DFT results

Cu2HgSiO4 (Pmn2_1), under uniaxial strain of -0.75% in the [010] direction | PBEsol | volume 11.9 Å³/atom
Pt5InGe (P4/mmm) | r2SCAN-L | density of states within about 0.2 eV of the Fermi level 0.451 states/eV per atom
Ge5SSe5Te4 (P3m1) | TM | density of states within about 0.4 eV of the Fermi level 0.453 states/eV per atom
Sc3RuIr2Al3 (P-62m), under uniaxial strain of -1.2% in the [0001] direction | vdW-DF3-opt1 | volume 16.4 Å³/atom
Si (C2/m), under biaxial strain of +2.4% in the (010) plane | LDA | lowest optical phonon at the zone centre (negative if imaginary) 90.45 cm⁻¹
MgZrZn (P4/nmm) | BEEF-vdW (remark: doubtful) | shear modulus (Hill average) 37.37 GPa | Poisson's ratio (Hill average) 0.261 | longitudinal speed of sound in a polycrystal 4.804 km/s | transverse speed of sound in a polycrystal 2.731 km/s | elastic Debye temperature 333.1 K
NaSr4Ta3O12 (Im-3m) | HSE06 | density 6.864 g/cm³ | mean distance to the nearest neighbour 2.141 Å | lattice constant a 8.124 Å | mean distance from the Sr site to its 12 nearest neighbours 2.874 Å
BaCaGeS4 (P2_1/m), -3% strain along [100], no Poisson relaxation | LAK | computed band gap 3.21 eV
Al8PAs5Sb2 (R3m) | PET-OMat-S (machine-learned potential) | shear modulus (Hill average) 36.58 GPa | Young's modulus (Hill average) 91.95 GPa | elastic constant C11 116.2 GPa | elastic constant C12 37.68 GPa | elastic constant C13 32.58 GPa | elastic constant C33 129.6 GPa
CaZn2O3 (I-4m2) | AM05 | volume 13.4 Å³/atom
C3H6Cl6Si3 (P-1), pressurized to 2 GPa | r2SCAN+D3(BJ) | computed smallest direct gap 5.801 eV
Ir2CoPt (P4mm), 90-degree spiral spin configuration | HSE06 (remark: doubtful) | energy relative to the parallel start 17.95 meV per Co atom
hcp Al (P6_3/mmc) | PBEsol | volume 16.3 Å³/atom; vs measured: Al (Fm-3m): volume = 16.41 Å³/atom (diffraction)
HfNiC2 (P4/nmm) | WC | volume 9.9 Å³/atom
Mn2Pt3Zn (P-3m1), on the lattice of Mn2Co3Zn | PBEsol+DMFT | largest lasting moment of a d shell in the paramagnet 3.499 μB | largest instantaneous moment of a d shell 3.657 μB
AuZn5 (F-43m) | PET-MAD-S 1.6 (machine-learned potential) | bulk modulus 94 GPa
AuCu3-type PuAl3, under biaxial strain of +4.5% in the (001) plane | PBEsol | density of states within about 0.4 eV of the Fermi level 1.157 states/eV per atom | highest zone-centre vibration of the computed cell 273.2 cm⁻¹ | energy relative to the unstrained cell 37.24 meV/atom | mean in-plane stress, positive in tension 6.304 GPa
Zr2Ni2Cu (C2/c) | BLYP (remark: doubtful: it includes the strain energy of another functional's geometry) | formation energy -0.36 eV/atom
Cu2Sb-type MnAlGe (P4/nmm), under biaxial strain of -2.25% in the (001) plane | PBEsol | lattice constant a 3.761 Å | lattice constant c 5.912 Å | density 6.136 g/cm³ | mean distance to the nearest neighbour 2.500 Å | shortest distance from Al to its first shell of neighbours 2.518 Å | longest distance from Al to its first shell of neighbours 2.663 Å; vs measured: unstrained MnAlGe (Cu2Sb type, P4/nmm): a = 3.914, c = 5.933 Å; unstrained MnAlGe (tetragonal, P4/nmm): density = 5.65 g/cm³
RbCo3O6 (C2/m), +1% biaxial strain in the (010) plane | PBEsol | volume 13.5 Å³/atom
MgZnHg2Te4 (I-42m), +1% biaxial strain in the (001) plane | TPSSh | computed band gap 1.04 eV
TiMoS2Se2 (P3m1), +3% strain along [11-20], no Poisson relaxation | r2SCAN+D3(BJ) | mean distance to the nearest neighbour 2.458 Å | shortest distance from S to its first shell of neighbours 2.408 Å | longest distance from S to its first shell of neighbours 2.447 Å
rhombohedral perovskite LaGaO3 | PBEsol (remark: without LO-TO splitting) | highest zone-center phonon frequency 696 cm-1
SnReMoS6 (P3m1) | r2SCAN+rVV10 | formation energy -0.48 eV/atom